- tetragonal CuGa2AsTe2 (space group I-4m2): HSE06 calculated min. direct gap 0.87 eV, calculated SOC-corrected band gap 0.67 eV
- Tl3ZnCl5 (space group I4/mcm): HSEsol calculated min. direct gap 4.03 eV, calculated SOC-corrected band gap 3.77 eV, mass per unit volume 5.76 g/cm^3, E_compound − E_competing phases -3 meV/atom
- tetragonal Sr3Sc2O6 (space group I4/mmm): HSE06 calculated min. direct gap 4.04 eV, calculated SOC-corrected band gap 4.04 eV
- monoclinic Cu2In2Se3S (space group C2): HSE06+D3 calculated min. direct gap 1.06 eV, calculated SOC-corrected band gap 1.00 eV, mass per unit volume 5.67 g/cm^3, E_compound − E_competing phases 1 meV/atom [experiment: CuInS0.5Se1.5 (alloy, I-42d): band gap = 1.0 eV (film, spray pyrolysis); CuInSe1.5S0.5 (alloy, I-42d): band gap = 1.1 eV (film, 295 K, optical transmission)]
- rhombohedral Ca4ZnSe5 (space group R3m): HSE06 calculated min. direct gap 2.51 eV, calculated SOC-corrected band gap 2.38 eV
- Lu3TaO7 (space group C2221): HSE06 calculated min. direct gap 5.20 eV
- tetragonal BaAg2GeS4 (space group I-42m): HSE06 calculated min. direct gap 2.23 eV, calculated SOC-corrected band gap 1.70 eV, mass per unit volume 4.81 g/cm^3, E_compound − E_competing phases -44 meV/atom [experiment: optical gap = 2.02 eV (at room temperature, by diffuse reflectance, on a polycrystalline sample), density = 4.898 g/cm³ (tetragonal, calculated from X-ray cell)]
- orthorhombic Sm3InS6 (space group Pnnm): HSE06 (remark: 4f levels left out) calculated min. direct gap 1.75 eV, calculated SOC-corrected band gap 1.72 eV
- monoclinic Ag2MgSiO4 (space group Pc): HSE06 calculated min. direct gap 2.59 eV, mass per unit volume 5.23 g/cm^3, E_compound − E_competing phases 14 meV/atom
- cubic Bi3In5Se12 (space group Ia-3d): HSEsol calculated min. direct gap 1.92 eV, calculated SOC-corrected band gap 1.44 eV, mass per unit volume 6.54 g/cm^3, E_compound − E_competing phases 86 meV/atom
- monoclinic SrCa5O6 (space group C2/m): HSE06 calculated min. direct gap 5.48 eV, calculated SOC-corrected band gap 5.18 eV, mass per unit volume 3.70 g/cm^3, E_compound − E_competing phases 18 meV/atom
- Cs3MgF5 (space group I4/mcm): HSE06 calculated min. direct gap 7.06 eV